Computed values

cerium(IV) germanate (space group I4_1/amd, tetragonal) was studied in r2SCAN, where its wavenumber of the most intense Raman band in the region above 50 cm⁻¹ equals 761 1/cm, its scattering efficiency S of the strongest band at Raman shifts above 50 cm⁻¹ equals 699.3 10⁻⁹ per cm and steradian, its total Raman scattering efficiency above 50 cm⁻¹ (excluding LO modes) equals 2208.7 10⁻⁹ per cm and steradian, its fraction of the total integrated Raman intensity in the strongest peak equals 32 % and its highest Γ-point phonon frequency without LO–TO splitting equals 827 1/cm.
MgHfF6 (space group R-3, rhombohedral) was studied in r2SCAN (remark: with a line 88% as strong at 108 cm⁻¹), where its wavenumber of the most intense Raman band in the region above 50 cm⁻¹ equals 269 1/cm.
tetraarsenic triselenide (space group Pnma, orthorhombic) was studied in r2SCAN, where its wavenumber of the most intense Raman band in the region above 50 cm⁻¹ equals 239 1/cm, its scattering efficiency S of the strongest band at Raman shifts above 50 cm⁻¹ equals 3920.2 10⁻⁹ per cm and steradian, its total Raman scattering efficiency above 50 cm⁻¹ (excluding LO modes) equals 10725.3 10⁻⁹ per cm and steradian, its fraction of the total integrated Raman intensity in the strongest peak equals 37 % and its highest Γ-point phonon frequency without LO–TO splitting equals 277 1/cm.
Within r2SCAN, MgZr(BO3)2 (space group R-3) (remark: with a line 79% as strong at 1240 cm⁻¹) is found to have a wavenumber of the most intense Raman band in the region above 50 cm⁻¹ of 483 1/cm.
Within r2SCAN+rVV10, CsSmGeSe4 (space group P2_12_12_1, orthorhombic) is found to have a wavenumber of the most intense Raman band in the region above 50 cm⁻¹ of 217 1/cm, a scattering efficiency S of the strongest band at Raman shifts above 50 cm⁻¹ of 2502.4 10⁻⁹ per cm and steradian, a total Raman scattering efficiency above 50 cm⁻¹ (excluding LO modes) of 5273.6 10⁻⁹ per cm and steradian, a fraction of the total integrated Raman intensity in the strongest peak of 47 % and a highest Γ-point phonon frequency without LO–TO splitting of 306 1/cm.
P2-sodium cobalt oxide was studied in r2SCAN+U, where its wavenumber of the most intense Raman band in the region above 50 cm⁻¹ equals 501 1/cm, its scattering efficiency S of the strongest band at Raman shifts above 50 cm⁻¹ equals 222.4 10⁻⁹ per cm and steradian, its total Raman scattering efficiency above 50 cm⁻¹ (excluding LO modes) equals 345.6 10⁻⁹ per cm and steradian, its fraction of the total integrated Raman intensity in the strongest peak equals 64 % and its highest Γ-point phonon frequency without LO–TO splitting equals 667 1/cm. In the lab, NaCoO2 (R-3m) shows a highest zone-centre phonon of 586 cm⁻¹ (powder, Raman scattering).
Within r2SCAN, Zn2TaN3 (space group Cmc2_1, orthorhombic) is found to have a wavenumber of the most intense Raman band in the region above 50 cm⁻¹ of 819 1/cm, a scattering efficiency S of the strongest band at Raman shifts above 50 cm⁻¹ of 760.1 10⁻⁹ per cm and steradian, a total Raman scattering efficiency above 50 cm⁻¹ (excluding LO modes) of 1360.4 10⁻⁹ per cm and steradian, a fraction of the total integrated Raman intensity in the strongest peak of 56 % and a highest Γ-point phonon frequency without LO–TO splitting of 845 1/cm.
Within optB86b-vdW, orthorhombic BaCl2 (space group Pnma) is found to have a wavenumber of the most intense Raman band in the region above 50 cm⁻¹ of 186 1/cm and a highest Γ-point phonon frequency without LO–TO splitting of 207 1/cm.